Calculated properties

A (100)-oriented film of SrMgAg5 (approx. thickness 7 Å, Cu instead of the outermost Ag) was studied in HSE06, where its work function equals 3.85 eV.
Nickel at the cobalt position in PtCoO2 delafossite (25% Ni-doped) was studied in WC, where its spin polarisation near the Fermi level equals 36.24 %, its net spin moment of the cell equals 1.325 μB and its largest spin moment on one atom equals 0.935 μB.
Within vdW-DF3-opt1, cubic Sc6Al2CO (#225) is found to have a density of states within about 0.4 eV of the Fermi level of 0.462 states/eV per atom.
A neutral vacancy on the gadolinium sublattice in rhombohedral KGdS2 (#166) (supercell of 28 atoms) was studied in r²SCAN+SOC, where its calculated widest gap near the Fermi level equals 2.507 eV and its calculated gap between filled and empty levels equals 0.000 eV. When KGdS2 (R-3m) is measured, the band gap is 3.76 eV (doped, band edge in photoluminescence excitation).
rhombohedral Ti2SiN (#166) was studied in PBEsol, where its volume equals 12.3 Å³ per atom.
the rhombohedral Co3Ga2Al2 (0001) surface (#166) (12.8 Å thick layer) was studied in LDA, where its work function equals 5.01 eV.
Sn substituting for Ge in Ni2Ge (P63/mmc) (1 in 12) was studied in MACE-MPA-0 (machine-learned potential), where its substitution energy equals 0.57 eV.
Within PBEsol, the L21 ThAu2In (110) surface (10.0 Å thick layer) (remark: doubtful) is found to have a density of states within about 0.2 eV of the Fermi level of 0.592 states/eV per atom.